Crystal  Space group  System  Method  Remark  ω_max(Γ) [cm^-1]  observed
NaGa₄  #139  -  DFT (PBEsol)  without LO-TO splitting  250  -
trirutile Li₂TiF₆  -  -  DFT (PBE)  without LO-TO splitting  686  -
AgAu₂N  #123  -  DFT (PBEsol)  without LO-TO splitting  512  -
ordered Hg₀.₂₅Zn₀.₇₅S  #6  biaxially strained by +3% in the (010) plane, cell otherwise fixed  DFT (r2SCAN)  without LO-TO splitting  312  -
AuIn₄  #68  -  DFT (PBEsol)  without LO-TO splitting  142  -
L10 PdZn  P4/mmm  +0.8% uniaxial strain along [001]  DFT (PBE)  without LO-TO splitting  176  -
YSn₃  #225  at a pressure of 2 GPa  PET-OMat-S (machine-learned potential)  without LO-TO splitting  112  -
PtIrNi₂Si₂  #156  -  PET-OMat-S (machine-learned potential)  without LO-TO splitting  390  -
CoAl₃  #123  biaxially strained by +2.4% in the (001) plane, cell otherwise fixed  DFT (r2SCAN)  without LO-TO splitting  307  -
BAl3As4  P-4m2  -  DFT (PBE)  without LO-TO splitting  561  -
MgAgCu  #74  -  PET-OMAD-S (machine-learned potential)  without LO-TO splitting  285  -
BaBrI  #216  -  PBE+D3  without LO-TO splitting  93  -
Cs₄Au₆S₅  #157  [0001] axis strained uniaxially by +1.5%  DFT (PBEsol)  without LO-TO splitting  355  -
Ni₃Pd₃Sn₂  #6  -  PET-OMat-S (machine-learned potential)  without LO-TO splitting  220  -
HfSSe  -  nanosheet, +1.6% uniaxial strain along the shortest lattice vector  MACE-MPA-0 (machine-learned potential)  without LO-TO splitting  287  -
CaSe₂  #139  [001] axis strained uniaxially by +2%  PBEsol+D3  without LO-TO splitting  226  -
HfPtS₂Se₂  #6  strained +1.5% in shear between [010] and [100]  PBE+D3(BJ)  without LO-TO splitting  327  -
zinc blende Si₀.₅Ge₀.₅  -  -  DFT (PBE)  without LO-TO splitting  400  Si0.5Ge0.5 (diamond-type random alloy, Fd-3m): highest zone-centre phonon = 490 cm⁻¹ (film, 300 K, Raman scattering)
ordered Sn₀.₅Ge₀.₅Se  #8  -  DFT (LDA)  without LO-TO splitting  167  -
ThRh₂  #194  -  DFT (r2SCAN)  without LO-TO splitting  146  -
ordered CdSe₀.₅S₀.₅  #115  uniaxial ε_[100] = +2%, ε_⊥ = 0  Stillinger-Weber (force field)  without LO-TO splitting  363  -
ordered Ga₀.₅Al₀.₅N  #156  -  DFT (PBE)  without LO-TO splitting  685  -
Au₆STeCl₂  #5  -  PET-OMat-S (machine-learned potential)  without LO-TO splitting  256  -
SiO₂  #181  +1.6% equibiaxial strain in (0001)  DFT (PBEsol)  without LO-TO splitting  1162  unstrained SiO2 (rutile (stishovite), P42/mnm): highest zone-centre phonon = 967 cm⁻¹ (Raman scattering)
NbGa₃  #139  -  PET-MAD-S 1.6 (machine-learned potential)  without LO-TO splitting  243  -
MoTe2  -  sheet  SevenNet-0+D3(BJ) (machine-learned potential)  without LO-TO splitting  250  -
rhombohedral Bi2Se3  R-3m  -  PET-OMAD-S+D3(BJ) (machine-learned potential)  without LO-TO splitting  184  highest zone-centre phonon = 174.5 cm⁻¹ (single crystal, Raman scattering)
CaCl2-type CaBr2  Pnnm  -1.2% biaxial strain in the (100) plane  vdW-DF-cx  without LO-TO splitting  223  -
ordered HfGe₀.₅Si₀.₅Se  #115  -  DFT (PBEsol)  without LO-TO splitting  312  -
YReRu2Si2  Cmmm  -  SevenNet-0 (machine-learned potential)  without LO-TO splitting  357  -
wurtzite InSb  P63mc  +0.5% biaxial strain in the (11-20) plane  revPBE+D3(BJ)  without LO-TO splitting  181  unstrained InSb (zincblende, F-43m): highest zone-centre phonon = 179.6 cm⁻¹ (300 K, polarized micro-Raman)
Cd₂ZnSeTe₂  #156  -  DFT (r2SCAN)  without LO-TO splitting  190  -